First-principles data

According to SevenNet-0 (machine-learned potential), CdIn2O6Zn2 (R3m) ((11-20) biaxial strain, ε = -3%) has a cell volume per atom of 13.7 Å³ per atom. At the GW (G0W0@r²SCAN) level, CaMgS3Sr (C2/c) (keeping the SrCaMgSe3 lattice) shows a calculated direct band gap of 4.061 eV. At the PET-MAD-S 1.6 (machine-learned potential) level, CuNPdSr2 (P4/mmm) shows a lowest q = 0 optical phonon frequency ν_opt (minus sign if imaginary) of 56.34 cm-1. In the lab, unstrained InRh (Pm-3m) shows a volume of 16.32 Å³/atom (diffraction). According to PBEsol, CsCl-type InRh (Pm-3m) ((110) biaxial strain, ε = -0.8%) has a cell volume per atom of 16.1 Å³ per atom. According to HSE06, Ba2F6Pb (Immm) ((010) biaxial strain, ε = +1.6%) has an a-axis length of 4.406 angstrom, a length of lattice vector b of 6.036 angstrom, a length of lattice vector c of 13.17 angstrom, a mass per unit volume of 5.651 g/cc, an average distance from each atom to its closest neighbor of 2.627 angstrom and a min. Pb–1NN distance of 2.601 angstrom. According to WC, Cu2Si (Fm-3m) (on the lattice of Cu2Ge) has a lowest q = 0 optical phonon frequency ν_opt (minus sign if imaginary) of 148.9 cm-1. At the evGW0@r²SCAN level, Ca2Y4SO7 (R3m) shows a calculated band gap of 5.73 eV. According to PBEsol, IrMgPtTi (I-4m2) has a DOS near E_F (about ±0.2 eV) of 0.295 states/eV per atom, an average band velocity magnitude at E_F of 6.292 10⁵ m/s, a Hill-averaged shear modulus G_H of 92.77 GPa, a Young's modulus (Voigt–Reuss–Hill average) of 240.6 GPa, a c11 of 284.0 GPa and a c12 of 153.1 GPa. At the PBEsol level, Cu2InMg3 (P4/mmm) ((001) biaxial strain, ε = -0.75%) (remark: doubtful: the k-mesh, or the interpolation on it, may be too coarse) shows a strain energy of 0.599 meV atom⁻¹ and an average of the two in-plane principal stresses (tension taken as positive) of -0.961 GPa. According to HSE06, BaCuIn5 (P4/mmm) has a cell volume per atom of 26.8 Å³ per atom. According to HSE06, CuMn2Pd3 (P4/mmm) (remark: doubtful: it relaxed to a cell whose proportions differ from the given one's by over 8%) has a calculated band gap of 0.00 eV. At the SOGGA level, S2SeSn5Te2 (C2/m) shows a calculated band gap of 0.00 eV. According to MACE-MPA-0 (machine-learned potential), AuCd2Zn3 (R-3m) has an incompressibility of 73 GPa. According to PBEsol+U, BeZn2CdSe4 (P-42m) has an electron effective mass of 0.13 m₀. According to r²SCAN, Li2CdSnBr6 (R3) has a lowest q = 0 optical phonon frequency ν_opt (minus sign if imaginary) of 50.86 cm-1. According to HSE06, Cl4Tl2Yb (I4/mmm) has a calculated band gap of 2.00 eV.